First-principles data

Q: What does WC give for Cu2PtPd (#123)?
A: The calculated band gap Eg is 0.00 eV.

Task: estimate the LDA result for a (001)-oriented surface of MoV11 (#71) (19.0 Å slab).
Answer: near-Fermi-level density of states (DOS, window half-width ≈ 0.2 eV) 1.593 states/eV per atom

Q: What does AM05 give for RbICl6 (#166)?
A: The calculated band gap Eg is 1.61 eV.

Task: estimate the GFN1-xTB (tight binding) result for Nb4GeSe8 (#2).
Answer: near-Fermi-level density of states (DOS, window half-width ≈ 0.4 eV) 0.791 states/eV per atom

Task: estimate the r2SCAN result for a (11-20)-oriented surface of hcp elemental tin (#194) (6.7 Å slab).
Answer: surface energy γ 0.16 J m⁻²
When Sn (phase not stated) is measured, the mean surface energy is 0.68 J/m² (at melting point).

Task: estimate the HSE06 result for Ni4PdPtFe6 (#99).
Answer: near-Fermi-level density of states (DOS, window half-width ≈ 0.4 eV) 0.391 states/eV per atom, near-EF spin polarization -44.33 % and highest spin magnetic moment among all atomic sites 3.432 Bohr magnetons

Task: estimate the HSE06 result for a neutral Pd vacancy (site 2 of 2) in InPd3Nb12 (#47) (periodic cell with 32 atoms).
Answer: near-Fermi-level density of states (DOS, window half-width ≈ 0.4 eV) 0.829 states/eV per atom

Q: What does PET-OMAD-S (machine-learned potential) give for Au8Ir (#139)?
A: The formation energy from the elements is 0.14 eV per atom.

Task: estimate the SevenNet-0 (machine-learned potential) result for a neutral Sc-on-Au antisite (8-fold site) in Sc5RhAu4 (P4/mmm) (40-atom cell, from the pure elements).
Answer: E_f 1.44 eV

Q: What does r2SCAN give for a neutral Te vacancy (next to 3 Cd and 1 Zn) in Cd2HgZnTe4 (Pm) (32-atom cell, from the pure elements)?
A: The E_f is 2.68 eV.

Q: What does PBEsol give for trititanium tetranitride (#62)?
A: The B0 is 236 GPa.
In experiments on Ti3N4 (I-43d), the bulk modulus is 290 GPa (X-ray P-V equation of state in a diamond anvil cell).

Q: What does PBEsol give for In2AgNi (#44)?
A: The transverse elastic wave velocity in the polycrystal is 2.011 km/s and the θD^el is 254.7 K.

Q: What does r2SCAN give for a substitutional Au impurity at the Pt site (next to 10 Pt and 2 Sc) in Pt7Sc (#225) (1/28 substitution)?
A: The lattice parameter along the a axis is 7.935 Å, the mean distance between the dopant and its 12 nearest neighbours is 2.822 Å and the relative change in volume per atom is 0.447 %.

Task: estimate the rVV10 result for a neutral Se antisite on the Pt site (site 1 of 3) in ordered PtS0.8Se1.2 (#164) (periodic cell with 45 atoms).
Answer: near-Fermi-level density of states (DOS, window half-width ≈ 0.4 eV) 0.256 states/eV per atom

Task: estimate the PBEsol result for a substitutional Hf impurity at the Ti site (12-fold site) in AlGa2Ti4Ge5 (#5) (1/16 substitution).
Answer: near-Fermi-level density of states (DOS, window half-width ≈ 0.4 eV) 0.445 states/eV per atom

Task: estimate the r2SCAN result for Co7LiMn4Si4 (#71) (small pair separation).
Answer: near-Fermi-level density of states (DOS, window half-width ≈ 0.4 eV) 0.331 states/eV per atom, near-EF spin polarization 50.55 %, total spin magnetic moment of the cell 38.71 Bohr magnetons, highest spin magnetic moment among all atomic sites 3.363 Bohr magnetons and pair interaction energy E_int (negative values indicate attraction) -0.139 eV

Q: What does HSE06+D3(BJ) give for a sheet of HfPtSe2Te2 (Cm) (2 layers) (remark: doubtful)?
A: The valence band maximum below the vacuum level is 5.23 eV.

Task: estimate the PBEsol result for the (001) surface of WPd4 (I4/m) (5.7 Å film) (remark: doubtful: this method may have relaxed the cell to another structure than the given one).
Answer: surface energy γ 2.50 J m⁻²

Q: What does r2SCAN give for a substitutional Cd impurity at the Sb site in Sn4SbAs2 (#121) (1/5 substitution)?
A: The lattice parameter along the a axis is 5.754 Å, the cell parameter along the c axis is 12.81 Å, the mean distance between the dopant and its 4 nearest neighbours is 2.914 Å and the relative change in volume per atom is -0.796 %.

Q: What does r2SCAN give for a neutral Ru vacancy in Ru4YLa (#216) (supercell size: 24 atoms, reference: pure elements)?
A: The E_f is 1.20 eV.

Q: What does PBEsol give for a thin film exposing the (111) face of WFr2Br6 (~12 Å thick, indexed on the ordered crystal's axes)?
A: The near-Fermi-level density of states (DOS, window half-width ≈ 0.2 eV) is 1.362 states/eV per atom.

Q: What does BEEF-vdW give for the (100) surface of LaYBC2 (I4mm) (9.4 Å film) (remark: doubtful: the cell's symmetry or starting geometry may have kept it from a lower structure)?
A: The electron work function is 3.84 eV.

Q: What does r2SCAN give for VCoSi (Pnma)?
A: The D_calc is 6.489 g/cm³, the average nearest-neighbor distance is 2.316 Å, the lattice parameter along the a axis is 5.931 Å, the lattice parameter b is 3.516 Å, the cell parameter along the c axis is 6.771 Å and the mean interatomic distance between vanadium and its 16 nearest neighbouring atoms is 2.783 Å.
Measurements on it find a = 5.954, b = 3.596, c = 6.856 Å (293 K, diffraction, on the paper's own axes).

Q: What does r2SCAN give for a substitutional Fe impurity at the Mn site in MnCa2SbO6 (#11) (1/4 substitution) (remark: not the ground state)?
A: The lattice parameter along the a axis is 5.490 Å, the lattice parameter b is 7.637 Å, the cell parameter along the c axis is 5.594 Å, the mean distance between the dopant and its 4 nearest neighbours is 1.993 Å and the relative change in volume per atom is -0.226 %.